Compound	Space group	System	measured	Theory	Remark	Result
spinel CdCr2O4	Fd-3m	-	-	r2SCAN+U	-	maximum local moment m_max 2.50 Bohr magnetons; Js 0.87 T; lowest energy among non-FM spin configurations, referenced to FM 2 meV per magnetic atom
AgVNO5	P21/m	-	-	r2SCAN+U+rVV10	-	magnetic moment 0.00 Bohr magnetons per atom
Co4Mn4Si7PN16	P-4	-	-	r²SCAN	-	maximum local moment m_max 3.80 Bohr magnetons; Js 0.32 T; magnitude of the spin polarization at the Fermi level 100 %; lowest energy among non-FM spin configurations, referenced to FM -216 meV per magnetic atom
Cu2MoO3	P21	-	-	r²SCAN	-	formation enthalpy -1.33 eV/atom
Na2LiRhH4	Cmcm	-	-	r²SCAN	-	mass loss as H2 in the first decomposition step 1.89 %
MgSc2S4	C2/m	-	MgSc2S4 (Fd-3m): band gap 3.0 eV (powder, 300 K, optical)	HSE	-	calculated direct gap Eg^dir 2.73 eV
Ca3HfO5	P-1	without spin polarization	-	r²SCAN	-	formation enthalpy -3.37 eV/atom
Co2Au2Se5	P21/m	-	-	r2SCAN+rVV10	-	formation enthalpy -0.22 eV/atom
Hf3PtC2	Cmcm	-	-	r²SCAN	-	magnetic moment 0.00 Bohr magnetons per atom
Cs4MnFe3O8	P-4	-	-	HSE	-	mean atomic volume 18.3 Å3/atom
YMn2Co	F-43m	-	-	r²SCAN	-	maximum local moment m_max 4.07 Bohr magnetons; Js 0.29 T; magnitude of the spin polarization at the Fermi level 52 %; lowest energy among non-FM spin configurations, referenced to FM -41 meV per magnetic atom
Hf6CrMn3Ga2N2	R-3m	double counting: fixed, bands: r2scan, kelvin: 600	-	r2SCAN+DMFT at 600 K with a fixed double counting	-	relative DMFT spectral weight of the magnetic ions at the poorer gap edge (taken as 0 for no gap or a gap set by a wide band) 0.00 %
Ca2Pd2O5	P21/c	-	-	r²SCAN	-	theoretical density 5.49 g/cm^3; E_hull (compound itself excluded from the hull) 79 meV/atom; E_coh 4.70 eV/atom
C14 NbMn2	-	-	-	r²SCAN	-	magnetic moment 0.00 Bohr magnetons per atom
SrPb	Cmcm	-	volume 35.66 Å³/atom (diffraction)	r²SCAN	-	mean atomic volume 36.5 Å3/atom
Sc2Fe3Co	P4332	-	-	r²SCAN	-	formation enthalpy -0.25 eV/atom
CuCoF3	P-1	-	-	r2SCAN+U	the magnetic order is undecided	magnetic moment 0.02 Bohr magnetons per atom
Cu4Fe2O5	C2	-	-	r2SCAN+U	-	theoretical density 4.74 g/cm^3
Cu2MgMn3O8	P4332	-	CuMg0.5Mn1.5O4 (alloy, spinel, Fd-3m): saturation moment per atom 0.399 μB (4.2 K, treated at 900 C in O2, furnace cooled)	r2SCAN+rVV10	-	magnetic moment 0.64 Bohr magnetons per atom
La4Ti2O9	P2/c	-	-	r2SCAN+U	-	mean atomic volume 13.6 Å3/atom
Cs8CrO5(N3)3F	P1	-	-	r2SCAN+rVV10	-	formation enthalpy -1.14 eV/atom
AgMg2F6	P42/mnm	-	-	HSE	-	calculated bandgap 2.59 eV
Hf2TiO6	C2/c	-	-	r²SCAN	-	theoretical density 8.50 g/cm^3; E_coh 7.42 eV/atom
K5BaNb6O18(10-10) slab	P-3m1	-	-	r²SCAN	-	E_vac − EF 3.72 eV